Calculated properties

PET-OMAD-S (machine-learned potential) run on PdTe2 (space group P-3m1), -3% biaxial strain in the (0001) plane finished: average volume per atom = 23.4 Å³ per atom [expt.: unstrained PdTe2 (P-3m1): volume 23.90 Å³/atom (113 K, diffraction)]